According to r²SCAN, trigonal Nd2TeS2 (P-3m1) has a mean atomic volume of 29.1 Å³/atom. In experiments on Nd2TeS2 (P-3m1), the volume is 28.33 Å³/atom (diffraction).
At the r²SCAN level, orthorhombic AgCr7N16 (Amm2) shows a mean atomic volume of 8.8 Å³/atom.
At the r²SCAN level, orthorhombic Cs2Zn3Te4 (Ibam) shows a mean atomic volume of 35.1 Å³/atom.
At the r2SCAN+rVV10 level, monoclinic CdAu2GeTe2Se2 (C2) shows a mean atomic volume of 27.7 Å³/atom.
At the GGA-PBEsol level, hexagonal SrIn3 (P63/mmc) shows a mean atomic volume of 27.4 Å³/atom.
According to r2SCAN+rVV10, AuAsTe (C2/m) has a mean atomic volume of 24.0 Å³/atom.
According to r²SCAN, hexagonal ErFe3Co2 (P6/mmm) has a mean atomic volume of 14.3 Å³/atom.
According to r²SCAN, orthorhombic Mg5NbRh6 (Cmmm) has a mean atomic volume of 14.9 Å³/atom.